Y2PdIn8 in P4/mmm, Sn substituting for In (site 1 of 3), 1 in 24 by DFT (PBEsol) -> D(E) averaged from about 0.4 eV below to about 0.4 eV above E<sub>F</sub> 0.365 states/eV per atom
HfNb<sub>7</sub>Al<sub>2</sub>C<sub>6</sub> in P3m1, No. 156, B<sub>C</sub> center (site 6 of 6), 16.7% B doping by DFT (PBEsol) -> D(E) averaged from about 0.4 eV below to about 0.4 eV above E<sub>F</sub> 0.253 states/eV per atom
TiRe<sub>3</sub>Pd<sub>10</sub>Cu<sub>2</sub> in Pmmm, No. 47 by r2SCAN meta-GGA -> D(E) averaged from about 0.4 eV below to about 0.4 eV above E<sub>F</sub> 0.738 states/eV per atom, spin polarization around the Fermi energy 15.17 %, largest local spin magnetic moment μ<sub>spin</sub> 2.708 μB
FePd2Ni in P2/m, neutral Ni-on-Pd antisite (next to 2 Fe, 4 Ni and 6 Pd), 32-atom cell by DFT-LDA -> D(E) averaged from about 0.4 eV below to about 0.4 eV above E<sub>F</sub> 1.050 states/eV per atom, spin polarization around the Fermi energy -60.93 %, net magnetic moment of the simulation cell (spin only) 34.14 μB, largest local spin magnetic moment μ<sub>spin</sub> 2.958 μB
V2MoGe6 in C222, neutral V-on-Ge antisite (next to 5 Ge, 3 Mo and 2 V), 36-atom cell by r2SCAN meta-GGA -> D(E) averaged from about 0.4 eV below to about 0.4 eV above E<sub>F</sub> 0.474 states/eV per atom
Sr<sub>2</sub>CuO<sub>3</sub> in Immm, No. 71, vanadium substitutional on strontium, 1 out of 10 by HSE06 hybrid DFT (remark: doubtful: the cells may be in different spin or electronic states, so their differences needn't come from the stated change) -> D(E) averaged from about 0.4 eV below to about 0.4 eV above E<sub>F</sub> 0.015 states/eV per atom
BeCu2GeSe4 in I-42m, As substituting for Se, 1 in 16 by HSE06 hybrid DFT -> D(E) averaged from about 0.4 eV below to about 0.4 eV above E<sub>F</sub> 0.135 states/eV per atom
Ni<sub>6</sub>In<sub>2</sub>SnSb in Pmm2, No. 25 by r2SCAN meta-GGA -> D(E) averaged from about 0.4 eV below to about 0.4 eV above E<sub>F</sub> 0.584 states/eV per atom
HgBa<sub>2</sub>CuO<sub>4</sub> in P4/mmm, No. 123, V<sub>Hg</sub><sup>×</sup> center, simulation box of 32 atoms by vdW-DF-cx -> D(E) averaged from about 0.4 eV below to about 0.4 eV above E<sub>F</sub> 0.293 states/eV per atom
Y<sub>2</sub>AgCu<sub>4</sub>Ga<sub>3</sub> in C222, No. 21, Sn<sub>Ga</sub> center (4-fold site), 1 out of 9 by DFT (PBEsol) -> D(E) averaged from about 0.4 eV below to about 0.4 eV above E<sub>F</sub> 0.537 states/eV per atom
Mg<sub>2</sub>ScGe in P4/mmm, No. 123 by r2SCAN meta-GGA -> D(E) averaged from about 0.4 eV below to about 0.4 eV above E<sub>F</sub> 0.341 states/eV per atom
CaPd<sub>4</sub>Au<sub>8</sub> in C2/m, No. 12, Ca<sub>Pd</sub><sup>×</sup> center, simulation box of 26 atoms by HSEsol -> D(E) averaged from about 0.4 eV below to about 0.4 eV above E<sub>F</sub> 0.280 states/eV per atom
RuRh<sub>5</sub>Pd<sub>2</sub> in I4/mmm, No. 139, V<sub>Pd</sub><sup>×</sup> center, simulation box of 32 atoms by r2SCAN+D3(BJ)+SOC -> D(E) averaged from about 0.4 eV below to about 0.4 eV above E<sub>F</sub> 1.277 states/eV per atom
C40 TaSi<sub>2</sub> in P6<sub>4</sub>22, No. 181 by HSEsol -> D(E) averaged from about 0.4 eV below to about 0.4 eV above E<sub>F</sub> 0.239 states/eV per atom, shear modulus (VRH average) 165.8 GPa, Young's modulus E in the Hill approximation 393.6 GPa, elastic constant C<sub>11</sub> 408.8 GPa, elastic constant C<sub>12</sub> 88.28 GPa, elastic constant C<sub>13</sub> 94.43 GPa; vs measured: shear modulus = 151 GPa (295 K, resonant ultrasound spectroscopy), Young's modulus = 337 GPa (293 K), C11 = 375.3 GPa (resonant ultrasound spectroscopy), C12 = 78.4 GPa (resonant ultrasound spectroscopy), C13 = 90.1 GPa (resonant ultrasound spectroscopy)
ZrMoN2 in R-3, Sc substituting for Zr (site 2 of 2), 1 in 12 by r2SCAN+SOC -> D(E) averaged from about 0.4 eV below to about 0.4 eV above E<sub>F</sub> 0.307 states/eV per atom
Ta<sub>4</sub>AlC<sub>3</sub> MAX phase by vdW-DF-cx -> D(E) averaged from about 0.4 eV below to about 0.4 eV above E<sub>F</sub> 0.303 states/eV per atom
LaRuPd2Al4 in R-3m, neutral La vacancy, 32-atom cell by rMS-RPBEl -> D(E) averaged from about 0.4 eV below to about 0.4 eV above E<sub>F</sub> 0.384 states/eV per atom
ordered Hf<sub>0.5</sub>Ti<sub>1.5</sub>AlC in P3m1, No. 156, C<sub>i</sub><sup>×</sup> center, simulation box of 32 atoms by r2SCAN meta-GGA -> D(E) averaged from about 0.4 eV below to about 0.4 eV above E<sub>F</sub> 0.395 states/eV per atom
BaAgZn2 in R-3m, neutral B interstitial, 32-atom cell by WC -> D(E) averaged from about 0.4 eV below to about 0.4 eV above E<sub>F</sub> 0.562 states/eV per atom
La<sub>2</sub>NiCuSi<sub>4</sub> in C2, No. 5, As<sub>Si</sub> center (site 4 of 4), 1 out of 16 by DFT (PBEsol) -> D(E) averaged from about 0.4 eV below to about 0.4 eV above E<sub>F</sub> 0.313 states/eV per atom
La<sub>3</sub>IrPt<sub>2</sub> in C2/m, No. 12, Ag<sub>Pt</sub> center (site 2 of 2), 1 out of 12 by DFT-LDA -> D(E) averaged from about 0.4 eV below to about 0.4 eV above E<sub>F</sub> 0.627 states/eV per atom
ScIrCoIn in F-43m, neutral In-on-Sc antisite, 32-atom cell by r2SCAN meta-GGA -> D(E) averaged from about 0.4 eV below to about 0.4 eV above E<sub>F</sub> 0.465 states/eV per atom
VRh in P4/mmm, No. 123, Cd<sub>Rh</sub> center, 1 out of 16 by HSE06 hybrid DFT -> D(E) averaged from about 0.4 eV below to about 0.4 eV above E<sub>F</sub> 0.628 states/eV per atom
Sc2TiPt9 in P4/mmm, neutral Sc vacancy, 24-atom cell by BEEF-vdW -> D(E) averaged from about 0.4 eV below to about 0.4 eV above E<sub>F</sub> 0.716 states/eV per atom